Calculated properties

Cd₄SeSTe₂ (space group Pm, no. 6) by Stillinger-Weber (force field) (remark: without LO-TO splitting) => highest phonon wavenumber at q = 0 (without LO–TO splitting) 339 cm^-1
hexagonal La2O3 (space group P-3m1), -3% biaxial strain in the (0001) plane by GW (G₀W₀@PBE) (remark: doubtful: the step to a band edge, which was taken from another method's bands, may not hold here) => calculated lowest direct bandgap 5.347 eV; vs experiment: La2O3 (C-form, Ia-3): optical gap = 5.6 eV (film, onset of strong absorption, UV absorption edge)
BiSbSeTe2, sheet by optB88-vdW => heat of formation -0.2 eV per atom
strontium manganite (space group P6₃/mmc, no. 194), keeping the BaMnO₃ lattice by r2SCAN (remark: without LO-TO splitting) => highest phonon wavenumber at q = 0 (without LO–TO splitting) 674 cm^-1; vs experiment: unstrained SrMnO3 (Pm-3m): highest zone-centre phonon = 508 cm⁻¹ (polycrystal, 95.8% dense, 80 K, Raman)
NaY₂FeO₆ (sodium yttrium iron oxide) (space group R-3, no. 148), +3% uniaxial strain parallel to [0001] by PBEsol => directional harmonic mean hole mass ⟨1/mh*⟩⁻¹ 3.774 m_e, largest atomic spin magnetic moment 2.390 μ_B, strain energy Es 3.926 meV per atom, σ (uniaxial, tension positive) 3.957 GPa
K₆ZnTe₄ (potassium zinc telluride) (space group P6₃mc, no. 186) by PET-MAD-S 1.6 (machine-learned potential) => volume per atom 39 A^3/atom
GeSnO4 (space group P-6m2) by LAK => electron effective mass m* 0.36 m_e
D022 titanium trialuminide by PBEsol => volume per atom 16 A^3/atom
ordered In₀.₅Ga₀.₅Te (space group R3m, no. 160) by PBE+D3(BJ) => lowest q = 0 optical phonon frequency ν_opt (minus sign if imaginary) 38.05 cm^-1
WMo₂C₃ (tungsten molybdenum carbide) (space group P-6m2, no. 187), under 3 GPa by PBEsol => DOS near EF (about ±0.2 eV) 0.190 states/eV per atom
BaCaTi₂O₆ (barium calcium titanium oxide) (space group P4/mmm, no. 123) by GLLB-SC (remark: doubtful) => directional harmonic mean hole mass ⟨1/mh*⟩⁻¹ 1.810 m_e
HfSnSe4 (space group P2/m) by PBE+D3(BJ) => volume per atom 25 A^3/atom